Computed values

InTe2 in P-3m1
functional: r2SCAN+D3(BJ)
N(E) within ~0.2 eV of EF: 0.535 states/eV per atom
Fermi-surface average of vF: 7.789 10⁵ m/s
energy per atom referenced to the Cmcm structure: 49.56 meV atom⁻¹

Cd3SbI3 in #6
functional: PBEsol
frequency of the lowest Γ-point optical mode (negative values denote imaginary frequencies): 18.35 cm-1

MoCo3Si4 in R3
functional: OFR2
N(E) within ~0.2 eV of EF: 0.736 states/eV per atom

SnC2Si13 in #111
functional: r2SCAN
N(E) within ~0.4 eV of EF: 0.100 states/eV per atom
isotropic shear modulus μ (Hill approximation): 74.35 GPa
polycrystalline Young's modulus (Hill): 180.9 GPa
elastic stiffness coefficient c11: 185.1 GPa
elastic stiffness coefficient c12: 68.68 GPa
elastic stiffness coefficient c13: 68.15 GPa

Co2InAg3Au4 in #38
functional: mTASK
remark: not the ground state
N(E) within ~0.2 eV of EF: 0.333 states/eV per atom
spin polarisation in the vicinity of the Fermi level: -21.12 %
largest single-site spin moment (m_max): 2.303 μB

SrCrPO2 in P4/mmm, at 4 GPa
functional: LDA
cell volume per atom: 13.0 A^3/atom

stannous selenide in #186
functional: r2SCAN
cell volume per atom: 34.3 A^3/atom
experiment: SnSe (Fm-3m): volume = 27.27 Å³/atom (diffraction)

Y3CoO in #127
functional: PBEsol
frequency of the lowest Γ-point optical mode (negative values denote imaginary frequencies): 52.94 cm-1

CrNi3As2 in #72
functional: PBEsol
remark: without LO-TO splitting
highest-frequency Γ mode without LO–TO splitting: 318 cm-1

Pd5Ni in #12
functional: PET-OMat-S (machine-learned potential)
isotropic shear modulus μ (Hill approximation): 43.51 GPa
polycrystalline Young's modulus (Hill): 119.7 GPa
Poisson's ratio (Hill): 0.376
longitudinal wave speed cL in a polycrystal: 4.425 km s⁻¹
shear sound speed (polycrystalline): 1.975 km s⁻¹
Debye temperature from elastic wave velocities: 271.1 K

C4H5IN2O in #2, -4.5% biaxial strain parallel to (010)
functional: N12
remark: doubtful
effective mass of electrons: 1.60 m₀

YScTaNbO8 in P2, +3% uniaxial strain along [100]
functional: HSE06
calculated energy gap: 5.13 eV

Zr3Nb3Ir2 in #25
functional: LDA
N(E) within ~0.2 eV of EF: 0.855 states/eV per atom

Bi3GaS3Te3 in #6, +1.2% biaxial strain parallel to (001)
functional: LDA
calculated energy gap: 0.40 eV

Si5CSn4 in #160, -1% biaxial strain parallel to (11-20)
functional: PBEsol
N(E) within ~0.2 eV of EF: 0.098 states/eV per atom
E_strained − E_unstrained: 2.262 meV atom⁻¹
mean in-plane stress (negative in compression): -1.510 GPa

LaMgPS in #166
functional: PBEsol
incompressibility: 65 GPa

tetragonal copper nitroprusside (FeCuC5N6O), +0.8% biaxial strain parallel to (110)
functional: r2SCAN
cell volume per atom: 19.8 A^3/atom

Cd5Mg2Te7 in #160
functional: EV93
calculated Eg (direct): 1.567 eV

wurtzite zinc telluride, -0.8% biaxial strain parallel to (10-10)
functional: r2SCAN
calculated energy gap: 1.88 eV
experiment: ZnTe (P63mc): band gap = 2.3 eV (nanostructure, micro-photoluminescence of single nanowires at room temperature)

carbon diselenide in #205, pressurized to 2 GPa
functional: PET-MAD-S 1.6+D3(BJ) (machine-learned potential)
cell volume per atom: 24.8 A^3/atom

Cs2NiIClBr2 in #6
functional: HSE06
cell volume per atom: 43.6 A^3/atom

CBr2OS in #14
functional: r2SCAN+D3(BJ)
harmonic mean of the directional hole effective masses: 2.951 m₀
isotropic shear modulus μ (Hill approximation): 5.30 GPa
polycrystalline Young's modulus (Hill): 13.28 GPa
Poisson's ratio (Hill): 0.254

HgCdSeTe in #42
functional: PET-OMat-S (machine-learned potential)
cell volume per atom: 33.4 A^3/atom

Co4NiCu3 in R-3m
functional: LDA
N(E) within ~0.2 eV of EF: 1.133 states/eV per atom
spin polarisation in the vicinity of the Fermi level: -70.76 %
largest single-site spin moment (m_max): 1.545 μB